{"formula": "trigonal Se", "sg": "P3₁21, No. 152", "case": "+0.5% strain applied along the [0001] axis", "xc": "DFT (LDA)", "volume [Å³/atom]": 23.6, "experiment": "unstrained Se (P3221): volume = 27.10 Å³/atom (diffraction)"}